Calculated properties

Crystal; Space group; Case; measured; Functional; Remark; Result
trigonal Hf3Ru3BiAs2; P3, no. 143; -; -; DFT (LDA); -; volume 17 Å³/atom
cubic Ni2AgSn; Fm-3m, no. 225; -; -; PET-MAD-S 1.6 (machine-learned potential); -; volume 15 Å³/atom
cubic Na2CdPb; F-43m, no. 216; -; a = 7.39 Å (diffraction); DFT-PBEsol; -; lattice constant a 7.344 Å
B2 KCl; Pm-3m; (110) surface, 10.8 Å film; KCl (Fm-3m): mean surface energy 0.11 J/m² (298 K); PBE+D4; doubtful: it includes the strain energy of another functional's geometry; surface energy 0.3 J/m2
MoNbS4; P-6m2; neutral Mo vacancy, 24-atom cell, from the pure elements; -; DFT-r2SCAN; doubtful: it includes the strain energy of another functional's geometry; formation energy 7.0 eV
orthorhombic BaPbZr2O6; Amm2, no. 38; -; -; HSE06@PBE; -; "computed widest gap near the Fermi level 4.876 eV; computed gap between filled and empty levels 4.876 eV"
monoclinic Co5Cu; Cm, no. 8; -; -; DFT-PBEsol; -; magnetic moment 1.4 μB/atom
trigonal lithium gallium sulfide; P3m1, no. 156; (11-20) surface plane, thickness t = 15.2 Å; bulk LiGaS2 (Pna21): band gap 3.93 eV (300 K, optical absorption); DFT (LDA); -; computed smallest direct gap 1.279 eV
CdI2-type magnesium iodide; -; free-standing 2D crystal, thickness of 4 layers; -; r²SCAN+D3(BJ); -; ionization potential 6.7 eV
monoclinic PdNi3GeSi; P2_1/m, no. 11; -; -; MACE-MPA-0 (machine-learned potential); -; "shear modulus (Hill average) 47.13 GPa; Young's modulus (Hill average) 129.4 GPa"
orthorhombic YScInN3; Imm2, no. 44; -; -; DFT-PBE; -; "shear modulus (Hill average) 95.03 GPa; Young's modulus (Hill average) 239.6 GPa; Poisson's ratio (Hill average) 0.261; longitudinal speed of sound in a polycrystal 6.920 km/s; transverse speed of sound in a polycrystal 3.938 km/s"
Hf2Zr2P4I3Cl; -; sheet; -; DFT-r2SCAN; doubtful; electron affinity 4.3 eV
tetragonal lithium hydroxide; P4/nmm, no. 129; -; a = 3.553, c = 4.348 Å (298 K, X-ray powder diffraction); r²SCAN+D3(BJ); doubtful; "lattice constant c 4.116 Å; mean spacing of the layers 4.116 Å"
orthorhombic PbHfS3; Pnma, no. 62; (010) surface plane, thickness t = 3.8 Å; -; HSE06@PBE; -; ionization potential 7.0 eV
CdCuS2; P3m1; (11-20) surface, 3.8 Å film; -; MACE-MPA-0 (machine-learned potential); -; surface energy 0.2 J/m2
Cd3HgSe4; R3m; neutral Se-on-Hg antisite, 32-atom cell; -; DFT-PBEsol; -; computed gap between filled and empty levels 0.148 eV
AlBN2; Cm; (010) surface, 5.3 Å film; -; DFT-PBEsol; -; computed band gap 1.9 eV
epsilon-gallium(II) selenide; -; free-standing 2D crystal, thickness of 4 layers; GaSe (P-6m2): ionisation energy 5.4 eV (ultraviolet photoemission in ultrahigh vacuum); PBE+D3(BJ); -; ionization potential 5.2 eV
orthorhombic Ti2NbRu3; Cmmm, no. 65; -; -; PET-OMAD-S (machine-learned potential); -; elastic Debye temperature 413.4 K
orthorhombic palladium monogermanide; -; (001) surface plane, thickness t = 9.3 Å; -; DFT-PBEsol; -; surface energy 1.4 J/m2
trigonal Pt2Si3C3Sn2; P3m1, no. 156; -; -; DFT-r2SCAN; -; density of states within about 0.4 eV of the Fermi level 0.238 states/eV per atom
clausthalite (lead(II) selenide); -; -; -; DFT-PBEsol; -; computed gap between filled and empty levels 0.153 eV
orthorhombic titania; Pnma, no. 62; (001) surface plane, thickness t = 4.5 Å; -; DFT-r2SCAN; -; "mean distance to the nearest neighbour 1.855 Å; distance between the film's outermost nuclei 3.236 Å; shortest distance between two atoms 1.804 Å"
hexagonal MgMn6AlGa2As3; P-6m2, no. 187; -; -; LAK; -; "density of states within about 0.4 eV of the Fermi level 0.482 states/eV per atom; spin polarisation near the Fermi level -11.18 %; largest spin moment on one atom 2.708 μB"